Bi2PbSnO6 [Pmm2]; DFT-PBEsol; V/N 16.7 Å3/atom
OsIrS$_4$ [P2/m, monoclinic], at p = 1.5 GPa; rVV10; V/N 17.9 Å3/atom
TaMoC$_2$ [R-3m, rhombohedral]; SevenNet-l3i5 (machine-learned potential); V/N 10.9 Å3/atom
CuPt-ordered GaP$_{0.5}$As$_{0.5}$ [R3m, rhombohedral]; PBE+D3(BJ); V/N 22.0 Å3/atom
Li$_2$FeV$_3$O$_{10}$ [Pm, monoclinic]; PBE+U; V/N 13.1 Å3/atom
W$_3$Ni [Pm-3m, cubic]; MACE-MPA-0 (machine-learned potential); V/N 14.6 Å3/atom
RuFe$_3$C$_4$ [R3, rhombohedral]; PET-OMat-S (machine-learned potential); V/N 8.9 Å3/atom
WMoSeSTe$_2$ [P3m1, trigonal], +3% isotropic strain within the (0001) plane; rev-vdW-DF2; V/N 23.0 Å3/atom
6H-SiC, initial space group P63mc; DFT-PBEsol; V/N 10.4 Å3/atom; vs experiment: volume 10.36 Å³/atom (6-layer polytype, diffraction)
Pb$_3$SeTe$_2$ [P-6m2, hexagonal]; DFT-PBEsol; V/N 32.0 Å3/atom
In$_7$P$_6$As [R3m, rhombohedral], -0.8% isotropic strain within the (0001) plane; GFN1-xTB (tight binding); V/N 26.6 Å3/atom
Ba$_3$ZrSn$_2$O$_9$ [P4/mmm, tetragonal], at p = 8 GPa; DFT-PBEsol; V/N 13.7 Å3/atom
MgO [Fm-3m], +2.4% biaxial strain in the (001) plane; SevenNet-0 (machine-learned potential); V/N 9.9 Å3/atom; vs experiment: unstrained MgO (Fm-3m): volume 9.34 Å³/atom (diffraction)
Fe$_2$Co$_3$Pt [Cmmm, orthorhombic], +1.6% isotropic strain within the (100) plane; EAM (force field); V/N 11.6 Å3/atom
WAsI [P-6m2]; PBE+D3(BJ); V/N 20.7 Å3/atom
PbSnO$_2$ [P4mm, tetragonal]; DFT (LDA); V/N 17.4 Å3/atom